Calculated properties

DFT (LDA) predicts that rhombohedral Mn₃SiGe in R-3m, rhombohedral has a N(E) within ~0.4 eV of E_F of 1.221 states/eV per atom, a spin polarization P close to the Fermi level of 35.16 % and a largest atomic spin magnetic moment of 1.349 μB.

DFT (r2SCAN) gives Hf substituting for Ca (11-fold site) in Ca2CuGe2 in C2/m (1 in 12) a ΔE_sub of 0.59 eV.

r²SCAN+D3(BJ) gives a neutral arsenic vacancy defect in triclinic SrBiAsO₅ in P-1, triclinic (32-site supercell) a calculated E_gap (HOMO-LUMO) of 1.349 eV.

DFT (PBEsol) predicts that a (11-20)-oriented hexagonal PtPd₃ surface in P-6m2, hexagonal (4.1 Å slab) has a N(E) within ~0.2 eV of E_F of 2.364 states/eV per atom.

DFT (PBEsol) predicts that a thin (0001)-oriented layer of CrPd₃Cu₃ (thickness: approx. 11 Å, indexing: ordered cell, substitution: Mn for outermost Cr) has an avg. NN distance r_NN of 2.547 angstrom, a thickness between the outermost atoms of 8.797 angstrom and a distance from a substituted site to the nearest host atom in the film of 2.544 angstrom.

DFT (PBEsol) predicts that the (010) surface of FeCo2B in Pnma (6.5 Å film) has a surface energy of 3.29 J/m^2.

hybrid DFT (HSE06) predicts that a (100)-oriented tetragonal GaAl₂AsSb₂ surface in I-4m2, tetragonal (4.2 Å slab) has an IP of 5.40 eV.

DFT (r2SCAN) predicts that a neutral calcium vacancy defect in tetragonal CaPdPtGe₂ in I-4m2, tetragonal (25-atom supercell, referenced to the pure elements) has a formation energy of 3.39 eV.

DFT (PBEsol) predicts that Nb3W3PtAl in R3 has a cell volume per atom of 16.1 Å³/atom.

DFT (r2SCAN) predicts that V-phase Sc₂AlSi₂ has a cell volume per atom of 17.4 Å³/atom.

DFT (PBEsol) predicts that a (001)-oriented orthorhombic CrGe₂ surface in Pnma, orthorhombic (4.1 Å slab) has a N(E) within ~0.2 eV of E_F of 0.613 states/eV per atom, a spin polarization P close to the Fermi level of 29.55 % and a largest atomic spin magnetic moment of 2.816 μB.

DD-r²SCANH gives ThTl2F6 in P-62m a calculated maximum bandgap in the neighbourhood of the Fermi energy of 6.110 eV and a calculated E_gap (HOMO-LUMO) of 6.110 eV.

vdW-DF-C09 gives a neutral phosphorus vacancy defect (site 6 of 6) in monoclinic In₂Ga₂P₃As in Pm, monoclinic (32-atom supercell, referenced to the pure elements) (remark: doubtful: it includes the strain energy of another functional's geometry) a formation energy of 2.02 eV.

rev-vdW-DF2 predicts that monoclinic OsHCl₆ in C2/m, monoclinic has a calculated bandgap of 0.00 eV.

hybrid DFT (HSE06) predicts that RbKPtTe2 in Imm2 has a cell volume per atom of 34.4 Å³/atom.

DFT (LDA) predicts that a (101)-oriented tetragonal Ba₂Rh surface in P4₂/mnm, tetragonal (7.7 Å slab) has a WF of 2.38 eV.

DFT (r2SCAN) predicts that a (010)-oriented monoclinic Ca₃Pt₄Ga₂ surface in C2/m, monoclinic (6.4 Å slab) has a WF of 3.74 eV.

DFT (r2SCAN) predicts that monoclinic V₄FeCo₃Pt₂Ni₆ in C2, monoclinic has a cell volume per atom of 11.9 Å³/atom.

vdW-DF-cx predicts that a (11-20)-oriented rhombohedral Hf₃ZrC₂N₂ surface in R3m, rhombohedral (8.1 Å slab) has a WF of 2.95 eV.

r²SCAN+SOC gives substitutional ruthenium on the iridium site in tetragonal TiIr₂Al in I4/mmm, tetragonal (1 out of 16) a N(E) within ~0.4 eV of E_F of 0.262 states/eV per atom.

hybrid DFT (HSE06) gives substitutional silicon on the phosphorus site in trigonal PNO in P3₂, trigonal (1 out of 18) a lattice constant a of 4.765 angstrom, a c lattice constant of 5.242 angstrom, an average nearest-neighbor distance at the 4-coordinate dopant site of 1.648 angstrom and a ΔV/V (per-atom volumes) of 1.381 %.

DFT (r2SCAN) gives a (11-20)-oriented hexagonal BaAgBi surface in P-6m2, hexagonal (7.3 Å slab) a N(E) within ~0.2 eV of E_F of 0.177 states/eV per atom.

PET-OMat-S (machine-learned potential) gives hexagonal CaAs in P-62m, hexagonal a cell volume per atom of 26.9 Å³/atom. When CaAs (P-62m) is measured, the volume is 26.39 Å³/atom (diffraction).

AM05 gives the (001) surface of Au2Cu in I4/mmm (5.5 Å film) a calculated bandgap of 0.00 eV.

hybrid DFT (HSE06) gives substitutional manganese on the gold site (site 2 of 2) in monoclinic TlAu₃O₆ in C2/m, monoclinic (1 out of 9) (remark: doubtful: it includes the strain energy of another functional's geometry) a ΔE_sub of -4.19 eV.

PET-OMAD-S (machine-learned potential) predicts that substitutional niobium on the tin site in hexagonal Cu₃Sn in P6₃/mmc, hexagonal (1 out of 6) has a ΔE_sub of 1.26 eV.

DFT (PBEsol) gives neutral antisite sulfur on the phosphorus sublattice in monoclinic KNa₂PO₃S in Cm, monoclinic (32-site supercell) a net magnetic moment of the simulation cell (spin only) of 1 μB and a largest atomic spin magnetic moment of 0.413 μB.

DFT (r2SCAN) predicts that monoclinic Li₂MgSnSe₂S₂ in Pc, monoclinic has a volumetric mass density of 3.280 g/cm3, an avg. NN distance r_NN of 2.448 angstrom, a lattice constant a of 6.599 angstrom, a cell parameter along the b axis of 7.048 angstrom, a c lattice constant of 10.55 angstrom and a lattice angle β of the conventional cell of 128.6 degrees.

vdW-DF3-opt2 gives substitutional antimony on the bismuth site in tetragonal Pd₉CuBi₂ in P4/mmm, tetragonal (1 out of 4) (remark: doubtful: it includes the strain energy of another functional's geometry) a ΔE_sub of -0.48 eV.

hybrid DFT (HSE06) gives tetragonal K₂TeCl₄I₂ in I4/mmm, tetragonal a median photon energy hν for optical transitions of 5.561 eV.

DFT (LDA) predicts that MnCoP6 in C2/m has a N(E) within ~0.4 eV of E_F of 0.391 states/eV per atom, a spin polarization P close to the Fermi level of -82.01 % and a largest atomic spin magnetic moment of 2.145 μB.

hybrid DFT (HSE06) predicts that a (010)-oriented monoclinic CdZn₄Se₂Te₃ surface in Cm, monoclinic (6.3 Å slab) has a conduction band minimum below the vacuum level of 3.37 eV.